With hybrid DFT (HSE06), we obtain for Cd2K2OSe2 in C2/m, #12 (under biaxial strain of +3% in the (010) plane) a longest center-to-vertex distance in the O coordination polyhedron of 2.133 Å and an εzz (z normal to the (010) plane) of -1.255 %.
Calculations on Pt3Si in Pm-3m, #221 with DFT-PBEsol yield a density of states N(E) averaged over approximately EF ± 0.2 eV of 0.366 states/eV per atom, a Fermi-surface average of vF of 3.313 10⁵ m/s, a Drude plasma energy ħω_p averaged over directions of 2.827 eV and a bulk resistivity × MFP, directional mean of 22.82 10⁻¹⁶ Ω m².
With HSEsol, we obtain for NbNiTi2 in Cmmm, #65 a density of states N(E) averaged over approximately EF ± 0.4 eV of 0.806 states/eV per atom.
With DFT (r2SCAN), we obtain for Co6NbSn3Zr2 in Immm, #71 a net magnetic moment μ of 0.58 μB per atom.
Calculations on BMg3N3 in P4/mmm, #123 (under biaxial strain of +0.8% in the (001) plane) with PBEsol on HSE06 bands+SOC yield a spherically averaged electron mobility μn (300 K) of 166.9 cm²/Vs, a μn (∥ strain plane, avg., 300 K) of 200.1 cm²/Vs and an electron mobility perpendicular to the strained plane at 300 K of 100.4 cm²/Vs.
Calculations on Mo3N2 in R-3c with DFT-PBEsol yield an elastic constant C33 of 532.3 GPa, an elastic constant C44 of 151.0 GPa, a ν_VRH of 0.298, a longitudinal sound velocity vl (polycrystalline) of 7.650 km/s, a polycrystalline transverse sound velocity of 4.105 km/s and a θD from elastic constants of 611.3 K.
With DFT-PBEsol, we obtain for InAlO3 in R-3 an effective mass of electrons of 0.27 m_e.
With DFT (LDA), we obtain for Mo4S3SeTe4 in P3m1, #156 (+1.6% biaxial strain parallel to (0001), zero out-of-plane strain) a calculated E_gap of 0.00 eV.
Calculations on C2CuNa in P4/mmm, #123 with r2SCAN+SOC yield a volume per atom of 17.0 Å³/atom.
With MS-B86bl, we obtain for B2Ni in Pmmn, #59 a density of states N(E) averaged over approximately EF ± 0.2 eV of 0.336 states/eV per atom.
Calculations on wurtzite InP in P63mc with DSH yield a calculated E_gap of 1.42 eV. As measured, InP (P63mc) has a band gap of 1.42 eV (nanostructure, 300 K, photoluminescence).
Calculations on ZrOsGe in P-62m with DFT (r2SCAN) yield a length of lattice vector a of 6.731 Å, a c-axis lattice parameter of 3.811 Å, a mass per unit volume of 11.80 g/cm3 and a mean nearest-neighbour (NN) spacing of 2.621 Å.
With PET-OMAD-S+D3(BJ) (machine-learned potential), we obtain for BaBi2O4 in C2/m, #12 (under biaxial strain of +2.4% in the (100) plane) a frequency of the lowest Γ-point optical mode (negative values denote imaginary frequencies) of 40.86 cm⁻¹.
Calculations on C3TiVW in P3m1, #156 with DFT (r2SCAN) yield a volume per atom of 9.8 Å³/atom.
Calculations on ZnAl2SnN4 in I-4 with r2SCAN+D3(BJ) yield a volume per atom of 11.7 Å³/atom.
With r2SCAN+D3(BJ)-ATM, we obtain for YScCu2O2S2 in P4mm a volume per atom of 14.2 Å³/atom.
With RS-DDH+SOC, we obtain for Br2Sn in C2/m, #12 a calculated E_gap of 2.62 eV. Experimentally, Br2Sn (Pnma) has a band gap of 3.4 eV.
With DFT (r2SCAN), we obtain for NbO3Rb in R3m, #160 a highest Γ-point phonon frequency of the simulation cell of 850.8 cm⁻¹.
Calculations on GeO4Ti in Cmmm, #65 (uniaxially strained by -0.75% along [001]) with DSH yield a calculated Eg^dir of 3.767 eV.
Calculations on HfSiTi in P4/nmm, #129 (uniaxially strained by +0.8% along [110]) with MACE-MPA-0 (machine-learned potential) (remark: without LO-TO splitting) yield a highest Γ-point phonon frequency of 312 cm⁻¹.
Calculations on AlGa3PSb3 in Cm, #8 (under biaxial strain of -1% in the (010) plane) with PET-OMat-S (machine-learned potential) yield a volume per atom of 27.1 Å³/atom.
With DFT-PBEsol, we obtain for Pd2ScSi2 in I4/mmm, #139 (remark: without LO-TO splitting) a highest Γ-point phonon frequency of 515 cm⁻¹.
With WC, we obtain for wurtzite GaP (2 GPa) a volume per atom of 20.0 Å³/atom. When GaP (F-43m) at ambient pressure is measured, the volume is 20.24 Å³/atom (diffraction).
With hybrid DFT (HSE06), we obtain for Li2LaScTe4 in P2/m (on the lattice of Li2LaYTe4) a calculated Eg^dir of 1.657 eV.